Calculated properties

ordered HgSe₀.₁₂₅Te₀.₈₇₅ (P3m1) | DFT (PBEsol) | cell volume per atom 33.8 A^3/atom
Mo-Pt-Ni compound Mo₂PtNi (Pmmm) | DFT (r2SCAN) | cell volume per atom 14.1 A^3/atom
hafnium zirconium gallium nitride (Hf₅ZrGa₃N₃) (Cm) | DFT (PBEsol) | cell volume per atom 15.3 A^3/atom
Pt-Zn compound PtZn (P4/nmm) | r2SCAN+SOC | cell volume per atom 14.6 A^3/atom [experimental value: PtZn (P4/mmm): volume = 14.40 Å³/atom (diffraction)]
Sc-Rh-Ni-Zn compound ScRhNiZn (F4̄3m) | HISS | cell volume per atom 14.1 A^3/atom
BeHg2MgTe4 (I-4) | DFT (PBEsol) | cell volume per atom 30.5 A^3/atom
Zr-Mo compound Zr₇Mo (P4/mmm) | PET-OMat-S (machine-learned potential) | cell volume per atom 21.8 A^3/atom
sodium palladium platinum hydride (Na₄PdPtH₄) (Cmmm) | r2SCAN+SOC | cell volume per atom 14.1 A^3/atom
L12 PtPd₃ | DFT (PBEsol) | cell volume per atom 14.6 A^3/atom
Ti4C2AsSe (P-6m2) | PET-MAD-S 1.6 (machine-learned potential) | cell volume per atom 13.4 A^3/atom
Mg-Sc-Ir compound MgSc₃Ir₂ (P4/mmm) | hybrid DFT (HSE06) | cell volume per atom 19.5 A^3/atom
LaScO3 (P63/mmc) | DFT (PBEsol) | cell volume per atom 14.8 A^3/atom [experimental value: LaScO3 (Pnma): volume = 13.31 Å³/atom (diffraction)]
half-Heusler TiFeTe | DFT (r2SCAN) | cell volume per atom 16.6 A^3/atom
La-Co-Al compound LaCoAl₆ (P4/mmm) | DFT (r2SCAN) | cell volume per atom 18.5 A^3/atom
Ba-Ag-Zn-Ga compound BaAgZn₂Ga (Imm2) | MACE-MPA-0 (machine-learned potential) | cell volume per atom 23.4 A^3/atom
silver mercury gallium telluride (AgHg₂GaTe₄) (I4̄2m), +2.4% biaxial strain in the (001) plane | BEEF-vdW | cell volume per atom 35.9 A^3/atom
Mo2 S1 Se2 Te1 (Pm), -1% biaxial strain in the (001) plane | DFT (LDA) | cell volume per atom 19.7 A^3/atom
Al3 As1 Ga1 Sb3 (P3m1) | revM06 | cell volume per atom 27.2 A^3/atom
Hf-Ti-Zn compound HfTi₂Zn (P4/mmm) | hybrid DFT (HSE06) | cell volume per atom 17.8 A^3/atom
S1 Se3 Sn3 Te2 (P3m1) | r2SCAN+D3(BJ) | cell volume per atom 27.7 A^3/atom
Rb2Sb2STe2Se (P1) | hybrid DFT (HSE06) | cell volume per atom 41.2 A^3/atom
LuAu4 (I4/mmm) | vdW-DF-cx | cell volume per atom 19.6 A^3/atom
LaCuAuGe2 (I-4m2) | PET-OMat-S (machine-learned potential) | cell volume per atom 19.9 A^3/atom
tungsten germanide (W₃Ge₄) (I4/mmm) | SevenNet-0 (machine-learned potential) | cell volume per atom 15.7 A^3/atom
C1 N1 Na1 O1 (R3m), at 5 GPa | DFT (LDA) | cell volume per atom 11.5 A^3/atom [experimental value: C1 N1 Na1 O1 (R3m) at ambient pressure: volume = 13.93 Å³/atom (diffraction)]
O2 Ru2 S4 Sr1 (C2), -2% biaxial strain in the (001) plane | DFT (r2SCAN) | cell volume per atom 18.6 A^3/atom
Sc2GeTe (R3m) | DFT (PBEsol) | cell volume per atom 22.7 A^3/atom
V-Ru-Zn compound VRu₂Zn (P4/mmm), -1% uniaxial strain along [110] | DFT (r2SCAN) | cell volume per atom 13.3 A^3/atom
Sr-Mg-Zn-Ga compound SrMgZnGa₂ (I4̄m2) | DFT (r2SCAN) | cell volume per atom 21.9 A^3/atom
barium lanthanum niobium oxide (Ba₂LaNbO₆) (R3̄) | vdW-DF | cell volume per atom 17.1 A^3/atom [experimental value: Ba2LaNbO6 (C2/m): volume = 16.10 Å³/atom (diffraction)]
C3 In2 N6 (R32) | PET-MAD-S 1.6 (machine-learned potential) | cell volume per atom 14.3 A^3/atom
potassium lithium oxide (KLiO) (P4/nmm) | TPSS | cell volume per atom 13.8 A^3/atom